DFT results

Compound  Space group  System  Method  Remark  Result  lab value
Zr3Pd2Zn  P4mm  -  PBEsol  -  bulk modulus 136 GPa  -
NaSnGaF6  P312  -  PBEsol  -  formation energy -2.5 eV/atom  -
SiO2  C2221  pressurized to 2 GPa  r²SCAN  -  shear modulus (Hill average) 25.00 GPa; Young's modulus (Hill average) 58.83 GPa; Poisson's ratio (Hill average) 0.177; longitudinal speed of sound in a polycrystal 5.122 km/s; transverse speed of sound in a polycrystal 3.210 km/s  SiO2 (amorphous) at ambient pressure: shear modulus 30 GPa (quartz fiber), Poisson's ratio 0.17 (glass); SiO2 (amorphous, fused quartz) at ambient pressure: longitudinal speed of sound 5.96 km/s, transverse speed of sound 3764 m/s; SiO2 (amorphous, fused silica) at ambient pressure: Young's modulus 72 GPa (fibre)
Ca3Cd2P4  C2/m  -  r²SCAN  -  formation energy -0.9 eV/atom  -
ordered Mg0.4Hg0.6O  I4/mmm  -  PBEsol  -  formation energy -1.1 eV/atom  -
Ti4AgAl3  Pmmm  -  PBEsol  -  elastic Debye temperature 448.5 K  -
MgZr2Al  P4/mmm  -  r²SCAN  -  elastic Debye temperature 360.9 K  -
KOsF6  R-3  -  r2SCAN+SOC  -  theoretical band gap 1.8 eV  -
Mg2GaAl2  P2/m  -  r²SCAN  -  lattice constant a 4.513 Å; lattice constant b 2.961 Å; lattice constant c 7.233 Å; density 3.103 g/cm³; mean distance to the nearest neighbour 2.797 Å; β of the conventional cell 107.4 °  -
FeSi  Pm-3m  under biaxial strain of +2% in the (111) plane, other dimensions fixed  HSE06  -  lowest optical phonon at the zone centre (negative if imaginary) 274.5 cm⁻¹  -
Cd2Al2Se3Te2  P-3m1  on the lattice of Mg2Al2Se3Te2  rVV10  -  theoretical smallest direct gap 0.885 eV  -
TiS2  P63mc  -  LDA  -  density of states within about 0.2 eV of the Fermi level 0.257 states/eV per atom  -
Sc2BiO2  I4/mmm  constrained to the Y2BiO2 lattice  SevenNet-0 (machine-learned potential)  -  lowest optical phonon at the zone centre (negative if imaginary) -26.53 cm⁻¹  -
HfTiAl2  P4/mmm  -  optB88-vdW  -  lowest optical phonon at the zone centre (negative if imaginary) 199.1 cm⁻¹  -
Sn3As4  P-43m  -  TPSS  -  formation energy -0.1 eV/atom  -
ordered Ba0.5Sr0.5Ag2GeSi  Amm2  -  MS1  doubtful: it includes the strain energy of another functional's geometry  energy of mixing from SrAg2GeSi and BaAg2GeSi in the I4mm structure 3.231 meV/atom  -
MgBeAsH  P3m1  on the lattice of MgBePH  HSE06  without LO-TO splitting  highest zone-center phonon 1611 cm-1  -
NiAgIn4  P4/mmm  pressurized to 3 GPa  AM05  -  volume 20 Å³/atom  -
CsYTe2  R3m  -  PET-OMat-S (machine-learned potential)  -  elastic constant C44 14.35 GPa; Poisson's ratio (Hill average) 0.262; longitudinal speed of sound in a polycrystal 3.034 km/s; transverse speed of sound in a polycrystal 1.723 km/s; elastic Debye temperature 166.4 K  -
SrZrO3  P63/mmc  -  r2SCAN+rVV10  -  volume 15 Å³/atom  SrZrO3 (Pnma): volume 13.79 Å³/atom (diffraction)
half-Heusler YPdSb  F-43m  -3.6% biaxial strain in the (001) plane, other dimensions held  B3LYP  -  theoretical smallest direct gap 1.809 eV  -
GdIr  P63/mmc  -  PBEsol  -  density of states within about 0.2 eV of the Fermi level 0.759 states/eV per atom; mean Fermi velocity 3.633 10⁵ m/s; spin polarisation near the Fermi level 21.39 %; shear modulus (Hill average) 32.42 GPa; Young's modulus (Hill average) 88.63 GPa; elastic constant C11 139.5 GPa  -
ordered Mg0.5Cd0.5S0.5Se0.5  R3m  (0001) plane strained biaxially by -0.75%  r²SCAN  -  strain normal to the (0001) plane 0.613 %  -
Nb2VC3  P4/mmm  -  PBEsol  -  density of states within about 0.4 eV of the Fermi level 0.472 states/eV per atom; shear modulus (Hill average) 214.0 GPa; Young's modulus (Hill average) 523.7 GPa; elastic constant C11 589.5 GPa; elastic constant C12 228.4 GPa; elastic constant C13 127.3 GPa  -
WMoCSi  Pmm2  -  PET-MAD-S 1.6 (machine-learned potential)  -  bulk modulus 261 GPa  -
Zr2WIn  P4/mmm  -  HSE06  -  elastic constant C13 98.20 GPa; elastic constant C33 158.1 GPa; elastic constant C44 47.45 GPa; Poisson's ratio (Hill average) 0.322; longitudinal speed of sound in a polycrystal 4.537 km/s; transverse speed of sound in a polycrystal 2.324 km/s  -
stannite Cu2CdSiTe4  -  (001) plane strained biaxially by +1.5%  PET-OMAD-S (machine-learned potential)  without LO-TO splitting  highest zone-center phonon 340 cm-1  -
RuGe2  I4/mcm  -  PBEsol  -  volume 15 Å³/atom  -
C54 TiSi2  -  under biaxial strain of -3.6% in the (001) plane, other dimensions fixed  LDA  -  density of states within about 0.2 eV of the Fermi level 0.363 states/eV per atom  -
ordered Mg0.2Hg0.8S0.8Se0.2  R3m  -  EV93  -  hole mass (harmonic mean over directions) 0.181 m_e  -
RbScO2  I-42d  pressurized to 3 GPa  LDA  doubtful: it includes the strain energy of another functional's geometry  enthalpy relative to the P63/mmc structure 145.9 meV/atom  -
alpha-TiAu  -  +2.4% [001] uniaxial strain, lateral dimensions fixed  rMS-RPBEl  -  theoretical band gap 0.0 eV  -